First-principles data

formula; space group; case; experiment; theory; remark; result
LaYNi4Ga2; P-6m2, hexagonal; zinc-on-nickel substitution (next to 3 Ga, 1 La, 3 Ni and 3 Y), 1 of 16 replaced; -; HSE; -; energy of substitution 0.33 eV
HfFe4Pd; F-43m, cubic; neutral palladium antisite on the hafnium site, 24-atom supercell; -; GGA-PBEsol; -; "D(E) averaged from about 0.4 eV below to about 0.4 eV above E_F 0.991 states/eV per atom; DOS spin polarization near E_F -18.19 %; net spin magnetization integrated over the cell 31.81 Bohr magnetons; maximum atom-resolved spin moment 2.036 Bohr magnetons"
ilmenite-type zinc tin trioxide; -; hafnium-on-zinc substitution, 1 of 8 replaced; undoped ZnSnO3 (R-3): optical gap 3.7 eV (at an unstated temperature, by optical absorption); GGA-PBEsol; -; "calculated maximum gap around the Fermi energy 1.113 eV; calculated E_gap (HOMO-LUMO) 0.745 eV"
CaPdAs2; P21/m, monoclinic; neutral missing calcium atom, 32-atom supercell; -; GGA-PBEsol; -; D(E) averaged from about 0.4 eV below to about 0.4 eV above E_F 0.384 states/eV per atom
PtAuAg2(010); C2/m, monoclinic; film thickness 7.1 Å; -; HSE; doubtful: it includes the strain energy of another functional's geometry; surface energy σ 1.14 J m-2
rhombohedral graphite (C); R-3m; P substituting for C, 1 in 64; -; DFT-LDA; doubtful; "net spin magnetization integrated over the cell 0.425 Bohr magnetons; maximum atom-resolved spin moment 0.034 Bohr magnetons"
Sc3In2AlN6; Pm; neutral N vacancy (site 6 of 6), 48-atom cell, from the pure elements; -; r²SCAN; -; E_form 2.37 eV
InGaBAs3; P1, triclinic; -; -; r²SCAN; -; "a 3.869 angstrom; unit cell dimension b 6.855 angstrom; c lattice constant 10.27 angstrom"
Zr4MnRh3; P4/mmm; (110) surface, 6.8 Å film; -; r²SCAN+rVV10; doubtful: it includes the strain energy of another functional's geometry; surface energy σ 1.80 J m-2
CdHg2Se2Te(100); Cmc21, orthorhombic; film thickness 13.2 Å; -; r²SCAN; -; surface energy σ 0.15 J m-2
SrPtZn; P4/nmm; neutral Sr vacancy, 24-atom cell; -; r²SCAN; -; "mean outward NN displacement Δr around the defect -0.011 angstrom; maximum atomic displacement in the host lattice 0.240 angstrom"
MnGa2O4 (manganese gallium oxide); C2/m, monoclinic; (010) slab, film thickness 6.0 Å; -; r²SCAN; not the ground state; surface energy σ 1.02 J m-2